DFT results

Q: What does PET-OMat-S (machine-learned potential) give for Co₄NiRuTi₄ (No. 123) (ε_biax = +0.75% in the (001) plane)?
A: The energy relative to the unstrained cell is 1.521 meV/atom and the mean in-plane stress, positive in tension is 2.491 GPa.

Q: What does PBEsol give for CuF₆LiNa (No. 149)?
A: The net moment is 0.11 μB/atom.

Task: estimate the r2SCAN result for Cu₂GaPdSc₄ (No. 166) (ε_biax = -0.5% in the (11-20) plane).
Answer: density of states within about 0.2 eV of the Fermi level 0.669 states/eV per atom, energy relative to the unstrained cell 0.533 meV/atom and mean in-plane stress, positive in tension -0.890 GPa

Q: What does r2SCAN give for Mn₂NbZr (No. 141) (antiferromagnetic order between adjacent (001) planes)?
A: The density of states within about 0.4 eV of the Fermi level is 0.815 states/eV per atom and the largest spin moment on one atom is 0.000 μB.

Task: estimate the r2SCAN result for ordered InSnSb₀.₂₅P₀.₇₅ (No. 215) (remark: doubtful).
Answer: density of states within about 0.4 eV of the Fermi level 0.369 states/eV per atom

Task: estimate the BEEF-vdW result for C₁₃H₁₁Br₂N₂Sb (No. 8) (at p = 8 GPa) (remark: doubtful: the cell isn't fully relaxed).
Answer: volume 9.6 Å³/atom
In experiments on C13H11Br2N2Sb (Cm) at ambient pressure, the volume is 12.23 Å³/atom (120 K, diffraction).

Q: What does LDA give for CrZn (P4/nmm) (spins up-down-up-down)?
A: The largest spin moment on one atom is 0.000 μB and the energy relative to the parallel start is 0.000 meV per Cr atom.

Task: estimate the r2SCAN result for F₅In₂Pd (No. 123).
Answer: energy of formation -1.63 eV/atom

Q: What does PBEsol give for As₃GeZr₂ (No. 115)?
A: The volume is 18.5 Å³/atom.

Q: What does PET-OMat-S (machine-learned potential) give for Cr₃NiP₄ (No. 2) (remark: not the ground state)?
A: The energy of formation is -0.51 eV/atom.

Q: What does EV93 give for MnSb₂Sr (No. 129)?
A: The largest spin moment on one atom is 3.878 μB.
As measured, MnSb2Sr (orthorhombic Pnma) has an ordered moment of 4 μB (single crystal, for Mn, 80 K, single-crystal neutron diffraction).

Task: estimate the PBEsol+U result for GdLiMg₂ (No. 139) (fixed Mg₂GdAg cell).
Answer: density of states within about 0.4 eV of the Fermi level 0.614 states/eV per atom and largest spin moment on one atom 7.393 μB

Task: estimate the PET-MAD-S 1.6 (machine-learned potential) result for CaCu₂Sn₂Y (No. 164).
Answer: shear modulus (Hill average) 36.87 GPa, Young's modulus (Hill average) 90.55 GPa, elastic constant C11 140.7 GPa, elastic constant C12 37.91 GPa, elastic constant C13 35.85 GPa and elastic constant C33 53.96 GPa

Task: estimate the PET-OMat-S (machine-learned potential) result for Ir₂Mo₃NiSi₃ (No. 156).
Answer: lowest optical phonon at the zone centre (negative if imaginary) 49.78 cm⁻¹

Task: estimate the B1WC result for F₅FeK₂ (No. 123).
Answer: net moment 0.00 μB/atom

Q: What does PBEsol give for CoRh3Bi4P4 (P1) (-2% biaxial strain in the (100) plane)?
A: The volume is 18.3 Å³/atom.

Q: What does LDA give for AgTi₂ (No. 139)?
A: The density of states within about 0.2 eV of the Fermi level is 0.741 states/eV per atom and the mean Fermi velocity is 3.227 10⁵ m/s.

Q: What does r2SCAN give for BaYFeNiO5 (P4mm)?
A: The energy of formation is -2.49 eV/atom.

Task: estimate the SG4 result for C₅Ge₃Sn₈ (No. 6) (remark: doubtful: it includes the strain energy of another functional's geometry).
Answer: energy of formation 0.60 eV/atom

Task: estimate the vdW-DF-cx result for NbWMo2Se8 (Imm2).
Answer: density of states within about 0.4 eV of the Fermi level 0.284 states/eV per atom

Task: estimate the LDA result for As₂Ga₃N (No. 119) (ε_biax = -0.8% in the (001) plane).
Answer: volume 18.0 Å³/atom

Q: What does PBEsol give for Co₂Hf₂InIr₂Sn (No. 115)?
A: The density of states within about 0.2 eV of the Fermi level is 0.711 states/eV per atom, the spin polarisation near the Fermi level is -14.43 % and the largest spin moment on one atom is 1.029 μB.

Q: What does PET-MAD-S 1.6 (machine-learned potential) give for Cs2PbTe2 (Ibam) (+2.4% biaxial strain in the (001) plane)?
A: The energy relative to the unstrained cell is 5.009 meV/atom and the mean in-plane stress, positive in tension is 0.602 GPa.

Q: What does PBEsol give for AlTaTi (No. 194)?
A: The density of states within about 0.2 eV of the Fermi level is 0.410 states/eV per atom, the shear modulus (Hill average) is 90.91 GPa, the Young's modulus (Hill average) is 228.6 GPa, the elastic constant C11 is 289.7 GPa, the elastic constant C12 is 106.4 GPa and the elastic constant C13 is 69.36 GPa.